Computed values

Ca2Al3O5(OH)3 (Cmce); HSE06 hybrid DFT; computed least direct gap: 6.43 eV; computed band gap with spin-orbit coupling: 6.34 eV
K2Dy4Cu4Se9 (C2/m); HSE06 hybrid DFT (remark: 4f levels left out); computed least direct gap: 1.78 eV
Ba3BiRh2O9 (P-3m1); HSE06 hybrid DFT; computed least direct gap: 0.80 eV
NiAlAm3S7 (P63, #173); HSE06 hybrid DFT; computed least direct gap: 1.44 eV
C10H9Cl2NO3 (P-1, #2); HSE06 hybrid DFT; computed least direct gap: 4.84 eV; computed band gap with spin-orbit coupling: 4.81 eV
C10H11Br3N4NiO (P-1, #2); HSE06 hybrid DFT; computed least direct gap: 3.72 eV
CsCuFe2Br8 (C2/m, #12); HSE06 hybrid DFT; computed least direct gap: 1.85 eV
TlNi(SO4)2 (C2/m, #12); HSE06 hybrid DFT; computed least direct gap: 0.59 eV
BaLaAgO3 (P21/m); HSE06 hybrid DFT; computed least direct gap: 4.16 eV; computed band gap with spin-orbit coupling: 4.04 eV
AgCuAl2Te4 (I-42m, #121); HSE06 hybrid DFT; computed least direct gap: 1.50 eV; computed band gap with spin-orbit coupling: 1.28 eV; computed least direct gap with spin-orbit coupling: 1.28 eV
Ag2CdGeTe2Se2 (Fmm2, #42); HSE06 hybrid DFT; computed least direct gap: 0.48 eV; computed band gap with spin-orbit coupling: 0.38 eV; computed least direct gap with spin-orbit coupling: 0.38 eV
β-SiB3; HSE06 hybrid DFT; computed least direct gap: 2.22 eV; computed band gap with spin-orbit coupling: 2.18 eV [experimental value: band gap 2.0 eV (diffuse reflectance)]